Simulation summary

Compound  Space group  Theory  Calculated band gap [eV]  measured
TiTaIrPtSi2  Pmm2  hybrid DFT (HSE06)  1.19  -
chalcopyrite beryllium silicon nitride  I-42d  DD-RSH-CAM  5.81  -
AlC2P  I-42d  TASK  1.93  -
selenious anhydride  P21  hybrid DFT (HSE06)  4.39  -
ordered Sn0.5Ge0.5Te  R-3m  hybrid DFT (HSE06)  0.00  -
Li2Ti4O9  P3c1  hybrid DFT (HSE06)  4.60  -
sodium iodide  P63/mmc  hybrid DFT (HSE06)  4.60  NaI (Fm-3m): band gap 5.89 eV
ordered Zr0.875Ti0.125NbO3N  P1  hybrid DFT (HSE06)  3.16  -
K3Co8Te8  P4/mmm  DFT (r2SCAN)  0.00  -
scandium orthoaluminate  R-3  hybrid DFT (HSE06)  6.39  -
CuAu-ordered Ga2AsP  P-4m2  r2SCAN+rVV10  1.48  Ga2AsP (alloy, F-43m): band gap 2.0 eV (300 K)
YIn11N12  Pmc21  DD-RSH-CAM with spin-orbit coupling  0.98  -